Simulation summary

beta-CuCNS (space group P63mc) by vdW-DF2 (remark: without LO-TO splitting) => highest zone-center phonon frequency 2150 cm⁻¹ [measured: CuCNS (3-layer polytype, R3m): highest zone-centre phonon = 2173 cm⁻¹ (powder, Raman)]
Cu2Ga2STe3 (space group C2) by HSE06 hybrid DFT (remark: without LO-TO splitting) => highest zone-center phonon frequency 311 cm⁻¹
magnesium monosulfide (space group F-43m) by DFT (PBEsol) (remark: without LO-TO splitting) => highest zone-center phonon frequency 334 cm⁻¹ [measured: MgS (Fm-3m): highest zone-centre phonon = 240 cm⁻¹ (infrared spectroscopy)]
Nb6C2ON3 (space group Cm), biaxially strained by -1.2% in the (001) plane by DFT (PBEsol) (remark: without LO-TO splitting) => highest zone-center phonon frequency 744 cm⁻¹
WZr3Ti2C3 (space group P3m1) by PET-OMAD-S (machine-learned potential) (remark: without LO-TO splitting) => highest zone-center phonon frequency 623 cm⁻¹
PdNiLaAs2 (space group I-4m2) by rev-vdW-DF2 (remark: without LO-TO splitting) => highest zone-center phonon frequency 231 cm⁻¹
WTi (space group Fd-3m), at the lattice parameters of VW by DFT (PBEsol) (remark: without LO-TO splitting) => highest zone-center phonon frequency 284 cm⁻¹
BeCd3Te4 (space group I-42m) by r2SCAN meta-GGA (remark: without LO-TO splitting) => highest zone-center phonon frequency 408 cm⁻¹
SnInCu2Ni2 (space group I4mm) by MACE-MPA-0 (machine-learned potential) (remark: without LO-TO splitting) => highest zone-center phonon frequency 203 cm⁻¹
AlB2-type magnesium diboride, +3% [11-20] uniaxial strain by PET-OMAD-S (machine-learned potential) (remark: without LO-TO splitting) => highest zone-center phonon frequency 730 cm⁻¹
GaInO3 (space group Pcca), at the lattice parameters of BiGaO3 by DFT (PBEsol) (remark: without LO-TO splitting) => highest zone-center phonon frequency 648 cm⁻¹
Sr5BaSSe3Te2 (space group Cm), -0.8% [100] uniaxial strain by r2SCAN meta-GGA (remark: without LO-TO splitting) => highest zone-center phonon frequency 192 cm⁻¹
CsNaCdO2 (space group C2/m) by r2SCAN meta-GGA (remark: without LO-TO splitting) => highest zone-center phonon frequency 466 cm⁻¹
Cu5Ag (space group Cmmm) by EAM (force field) (remark: without LO-TO splitting) => highest zone-center phonon frequency 240 cm⁻¹
InGa4P2As3 (space group R3m), +2.4% biaxial strain in the (0001) plane, other dimensions held by r2SCAN meta-GGA (remark: without LO-TO splitting) => highest zone-center phonon frequency 360 cm⁻¹
Hf2CO (space group P4/mmm) by r2SCAN meta-GGA (remark: without LO-TO splitting) => highest zone-center phonon frequency 539 cm⁻¹
In5P2As2Sb (space group Cm) by GFN1-xTB (tight binding) (remark: without LO-TO splitting) => highest zone-center phonon frequency 333 cm⁻¹
lithium niobite (LiNbO2) by PET-OMat-S+D3(BJ) (machine-learned potential) (remark: without LO-TO splitting) => highest zone-center phonon frequency 698 cm⁻¹
zirconium diphosphide (space group P6/mmm) by DFT-LDA (remark: without LO-TO splitting) => highest zone-center phonon frequency 281 cm⁻¹
MoWNbTa (space group I4/mmm) by MACE-MPA-0 (machine-learned potential) (remark: without LO-TO splitting) => highest zone-center phonon frequency 233 cm⁻¹
CaAuRuSi2 (space group I-4m2) by HISS (remark: without LO-TO splitting) => highest zone-center phonon frequency 472 cm⁻¹
Cd2MgS2Te (space group P3m1), biaxially strained by +3% in the (0001) plane by HSE06 hybrid DFT (remark: without LO-TO splitting) => highest zone-center phonon frequency 298 cm⁻¹
GaAgSrCa (space group F-43m) by PET-OMAD-S (machine-learned potential) (remark: without LO-TO splitting) => highest zone-center phonon frequency 158 cm⁻¹
Cd5SSe3Te (space group R3m), at 8 GPa by r2SCAN meta-GGA (remark: without LO-TO splitting) => highest zone-center phonon frequency 317 cm⁻¹